Compound; Symmetry; Theory; Remark; Result; measured
In2CuLiSe4; I-4; hybrid DFT (HSE06); -; calculated E_g (direct) 1.57 eV; In2CuLiSe4 (alloy, I-42d): band gap 1.5 eV
NaTl2PO4; P21/m; hybrid DFT (HSE06); -; calculated E_g (direct) 4.19 eV; -
CsSbO3; R-3; r²SCAN+rVV10; -; calculated E_g (direct) 3.55 eV; -
PbCs2Cl6; Fm-3m; hybrid DFT (HSE06); -; calculated E_g (direct) 2.44 eV; -
LaCsSiS4; Pnma; hybrid DFT (HSE06); -; calculated E_g (direct) 3.83 eV; -
Tl2Zn3Te4; C222; hybrid DFT (HSE06); -; calculated E_g (direct) 0.97 eV; -
CsAsO2; Pbcm; hybrid DFT (HSE06); -; calculated E_g (direct) 5.09 eV; -
nadorite (PbSbO2Cl); -; HSE06+D3; -; "calculated E_g (direct) 2.75 eV; mass per unit volume 7.29 g/cm^3; energy relative to the most stable decomposition products -71 meV per atom"; density 7.02 g/cm³ (nadorite, single crystal, measured specific gravity)
CsAlSiO4; P31c; hybrid DFT (HSE06); -; calculated E_g (direct) 6.46 eV; -
ordered GaSb0.25As0.75; I-42m; hybrid DFT (HSE06); -; calculated E_g (direct) 1.08 eV; GaSb0.25As0.75 (alloy, F-43m): band gap 1.08 eV (film, 300 K, photoemission)
WO2Cl2; Pmc2_1; hybrid DFT (HSE06); -; calculated E_g (direct) 3.32 eV; WO2Cl2 (Cc): band gap 2.8 eV (UV-vis diffuse reflectance)
Zn4Mg3Ge4TeO18; P3; hybrid DFT (HSE06); -; calculated E_g (direct) 4.60 eV; -
SnS2; P4_2/nmc; hybrid DFT (HSE06); -; calculated E_g (direct) 2.05 eV; SnS2 (CdI2 type (C6), P-3m1): smallest direct gap 2.88 eV (direct transition, optical absorption)
BaCa3Ti2O9; Pmc2_1; DFT (r2SCAN); -; calculated E_g (direct) 2.91 eV; -
Mo2ZrO8; P-3m1; hybrid DFT (HSE06); -; calculated E_g (direct) 4.69 eV; -
OsZn2H6; P21/c; hybrid DFT (HSE06); -; calculated E_g (direct) 3.07 eV; -
VLiRb2O4; Cmc2_1; hybrid DFT (HSE06); -; calculated E_g (direct) 5.68 eV; -
Na2SrCaAs2; P4/nmm; hybrid DFT (HSE06); -; calculated E_g (direct) 1.46 eV; -
Nb2Zr2Ca3N8; C2; hybrid DFT (HSE06); -; calculated E_g (direct) 2.42 eV; -
La2GeI2; P-3m1; hybrid DFT (HSE06); -; calculated E_g (direct) 0.74 eV; -
Pr4O4S3; Amm2; hybrid DFT (HSE06); 4f levels left out; calculated E_g (direct) 3.32 eV; -
CdCl2; P-3m1; r²SCAN+D4; -; calculated E_g (direct) 4.37 eV; CdCl2 (R-3m): band gap 6.4 eV (single crystal, near-normal-incidence reflectance)
HgAg2I4; I-4; hybrid DFT (HSE06); -; calculated E_g (direct) 2.20 eV; HgAg2I4 (I-4): band gap 2.45 eV (nanostructure, diffuse reflectance)
Na2MoO4; C2/m; DFT (r2SCAN); -; calculated E_g (direct) 4.60 eV; Na2MoO4 (Fd-3m): optical gap 4.57 eV (absorption edge from [F(R)hv]^2 plot, UV-Vis diffuse reflectance)